Computed values

GGA-PBEsol run on TaWCo6 in P4/mmm, -0.8% biaxial strain in the (001) plane finished: atomic volume = 11.3 Å^3/atom
GGA-PBE run on tetragonal KLiAu2 in P4/mmm, No. 123, at 2 GPa finished: computed VBM–CBM gap = 0.00 eV
r2SCAN meta-GGA run on cubic strontium tin oxide in Pm-3m, No. 221, at 8 GPa finished: lattice parameter a = 4.009 Å, mass density = 6.556 g/cm³, average nearest-neighbor distance = 2.170 Å, shortest bond length from Sn to its first coordination sphere = 2.004 Å, maximum first-shell Sn–neighbour separation r_max = 2.004 Å, relative volume change = -4.239 %; vs measured: SrSnO3 (orthorhombic, Pnma) at ambient pressure: density = 6.56 g/cm³ (powder, X-ray density)
PBE+rVV10L run on CuZr in Pm-3m, +0.5% uniaxial strain along [110] finished: DOS near EF (about ±0.2 eV) = 1.359 states/eV per atom, average Fermi velocity = 2.975 10⁵ m/s
GGA-PBEsol run on ZnSiPSb in Pmm2 finished: average Fermi velocity = 3.062 10⁵ m/s
r2SCAN meta-GGA run on hexagonal MoTaTe4 in P-6m2, No. 187, ε_biax = +2% in the (0001) plane finished: DOS near EF (about ±0.2 eV) = 0.493 states/eV per atom
HSE06 hybrid DFT run on rhombohedral scandium chromite in R3c, No. 161 finished: net magnetization = 0.60 Bohr magnetons per atom
r2SCAN meta-GGA run on 27R-carborundum in R3m, No. 160, ε_biax = +2% in the (0001) plane finished: atomic volume = 10.7 Å^3/atom; vs measured: unstrained SiC (27-layer polytype, R3m): volume = 10.34 Å³/atom (diffraction)